First-principles data

r²SCAN run on In2Ga4PAs5 (P3m1), Pb substituting for In (next to 1 As and 3 P), x_Pb = 12.5% finished: a-axis lattice constant = 4.087 angstrom, lattice parameter c = 20.29 angstrom, mean distance between the dopant and its 4 nearest neighbours = 2.685 angstrom, change in cell volume per atom = 1.128 %
PBEsol run on Ba2CaTcO6 (I4/m) finished: a-axis lattice constant = 5.851 angstrom, lattice parameter c = 8.319 angstrom, crystal density = 5.931 g/cm3, avg. NN distance r_NN = 2.120 angstrom, average nearest-neighbor distance around Ba (CN = 12) = 2.938 angstrom
PBEsol run on RhPtNiAl3 (P4mm), Fe substituting for Al (14-fold site), x_Fe = 16.7% finished: a-axis lattice constant = 2.918 angstrom, lattice parameter c = 9.159 angstrom, mean distance between the dopant and its 14 nearest neighbours = 2.692 angstrom, change in cell volume per atom = -0.604 %
r²SCAN run on Bi2In3SbTe9, isolated sheet finished: a-axis lattice constant = 7.432 angstrom, b = 12.97 angstrom, height difference Δz between the highest and lowest atoms = 7.245 angstrom
r²SCAN run on Ti2Fe3Ge2 (R3m) finished: a-axis lattice constant = 4.077 angstrom, lattice parameter c = 19.55 angstrom
r²SCAN run on Nb3B2 (P4/mbm), Mn substituting for Nb (12-fold site), x_Mn = 4.17% finished: a-axis lattice constant = 6.170 angstrom, lattice parameter c = 3.288 angstrom, mean distance between the dopant and its 12 nearest neighbours = 2.667 angstrom, change in cell volume per atom = -1.341 %
r²SCAN run on MgMoN2 (P6_3/mmc), Ge substituting for Mo, x_Ge = 12.5% finished: a-axis lattice constant = 2.924 angstrom, lattice parameter c = 10.47 angstrom, mean distance between the dopant and its 6 nearest neighbours = 2.098 angstrom, change in cell volume per atom = 0.500 %
r2SCAN+rVV10 run on Co3NiO8 (R-3m) finished: a-axis lattice constant = 5.558 angstrom, lattice parameter c = 13.03 angstrom, crystal density = 5.197 g/cm3, avg. NN distance r_NN = 1.851 angstrom, average interlayer spacing = 4.342 angstrom
r²SCAN run on Ba5Ga5Sn (P-6m2), Hg substituting for Ga (3-fold site), 1 out of 20 finished: a-axis lattice constant = 6.033 angstrom, lattice parameter c = 10.96 angstrom, mean distance between the dopant and its 3 nearest neighbours = 2.805 angstrom, change in cell volume per atom = 0.760 %
r²SCAN run on VInF3 (C2/m) finished: a-axis lattice constant = 9.773 angstrom, b = 4.058 angstrom, lattice parameter c = 9.480 angstrom, crystal density = 4.086 g/cm3, avg. NN distance r_NN = 2.008 angstrom, angle β between the conventional lattice vectors a and c = 105.6 deg
r²SCAN run on Hg2STe (I-42d) finished: a-axis lattice constant = 6.252 angstrom, lattice parameter c = 12.46 angstrom, crystal density = 7.649 g/cm3, avg. NN distance r_NN = 2.649 angstrom, minimum distance between any two atoms = 2.588 angstrom
r²SCAN run on Ir3PtGa4 (P4/mmm), Zn substituting for Ga (14-fold site), 1 out of 16 finished: a-axis lattice constant = 2.912 angstrom, lattice parameter c = 13.30 angstrom, mean distance between the dopant and its 14 nearest neighbours = 2.798 angstrom, change in cell volume per atom = -0.237 %
HSE06 run on tetragonal yttrium pyrogermanate finished: a-axis lattice constant = 6.810 angstrom, lattice parameter c = 12.40 angstrom, crystal density = 5.024 g/cm3, avg. NN distance r_NN = 1.834 angstrom, average nearest-neighbor distance around Ge (CN = 4) = 1.754 angstrom; vs experimental value: a = 6.804, c = 12.376 Å (diffraction)
HSE06 run on Sr4SbBr5 (C2/m) finished: a-axis lattice constant = 19.66 angstrom, b = 4.649 angstrom, lattice parameter c = 9.032 angstrom, crystal density = 3.671 g/cm3, avg. NN distance r_NN = 3.128 angstrom, angle β between the conventional lattice vectors a and c = 107.2 deg
r²SCAN run on Y4FeZn3 (P4/mmm) finished: a-axis lattice constant = 3.552 angstrom, lattice parameter c = 14.15 angstrom
r²SCAN run on Ga8PAs6Sb (Pm) finished: a-axis lattice constant = 6.981 angstrom, b = 4.031 angstrom, lattice parameter c = 13.36 angstrom
r²SCAN run on CrTiWN3 (P3m1), Ni substituting for Cr, 1 in 4 (remark: doubtful: the cells may be in different spin or electronic states, so their differences needn't come from the stated change) finished: a-axis lattice constant = 2.866 angstrom, lattice parameter c = 8.237 angstrom, mean distance between the dopant and its 6 nearest neighbours = 2.199 angstrom, change in cell volume per atom = 3.989 %
r²SCAN run on Fe3ZnAl4 (P4/mmm) (remark: doubtful) finished: a-axis lattice constant = 4.042 angstrom, lattice parameter c = 6.273 angstrom
r²SCAN run on 2H-CuAlO2 (P63/mmc), Sc substituting for Cu, 1 in 8 finished: a-axis lattice constant = 2.851 angstrom, lattice parameter c = 11.48 angstrom, mean distance between the dopant and its 2 nearest neighbours = 2.001 angstrom, change in cell volume per atom = 2.072 %
r²SCAN run on K2ScBiTe4 (P2/m), Sn substituting for Bi, 1 in 4 finished: a-axis lattice constant = 7.726 angstrom, b = 4.415 angstrom, lattice parameter c = 8.543 angstrom, mean distance between the dopant and its 6 nearest neighbours = 3.073 angstrom, change in cell volume per atom = -0.611 %
r²SCAN run on MoPt4 (I4/mmm), Ag substituting for Pt (next to 12 Pt), x_Ag = 5% finished: a-axis lattice constant = 2.756 angstrom, lattice parameter c = 20.15 angstrom, mean distance between the dopant and its 12 nearest neighbours = 2.829 angstrom, change in cell volume per atom = 0.419 %
PBEsol run on TaAu4 (C2/m), Ti substituting for Ta, 1 out of 6 finished: a-axis lattice constant = 9.018 angstrom, b = 4.147 angstrom, lattice parameter c = 6.373 angstrom, mean distance between the dopant and its 12 nearest neighbours = 2.862 angstrom, change in cell volume per atom = -0.364 %
r²SCAN run on ordered Ta0.5Nb0.5Mo3 (P4/mmm), Hf substituting for Nb, 1 out of 4 finished: a-axis lattice constant = 4.508 angstrom, lattice parameter c = 6.375 angstrom, mean distance between the dopant and its 8 nearest neighbours = 2.790 angstrom, change in cell volume per atom = 0.449 %
r²SCAN run on ordered Ta5Ge2.5Si0.5 (I422) finished: a-axis lattice constant = 6.607 angstrom, lattice parameter c = 12.02 angstrom